In3Ga3P4Sb2 [P3m1], on the lattice of In3Ga3As4Sb2 by r2SCAN+rVV10 → theoretical band gap 0.00 eV
tetragonal RuSn₂ [No. 140], under biaxial strain of +1.6% in the (100) plane by DFT-PBEsol → theoretical band gap 0.00 eV
1T-TiSe₂ [No. 164], ε_[1-100] = +1.2%, uniaxial by vdW-DF3-opt1 → theoretical band gap 0.00 eV; vs expt.: unstrained TiSe2 (1T, normal (undistorted) phase, P-3m1): band gap = 0.08 eV (single crystal, ARPES)
cubic TiFeCoSi [No. 216], under biaxial strain of +0.75% in the (001) plane by LAK → theoretical band gap 0.00 eV
TaMnIr2 [P4/mmm] by WC → theoretical band gap 0.00 eV
orthorhombic Al₄AsSb₃ [No. 25] by HISS → theoretical band gap 1.71 eV
tetragonal BaPt₂Al₂ [No. 139], same cell size and shape as BaPt₂Zn₂ by HSE12 → theoretical band gap 0.00 eV
cubic Sr₂Ru [No. 225] by LAK → theoretical band gap 0.00 eV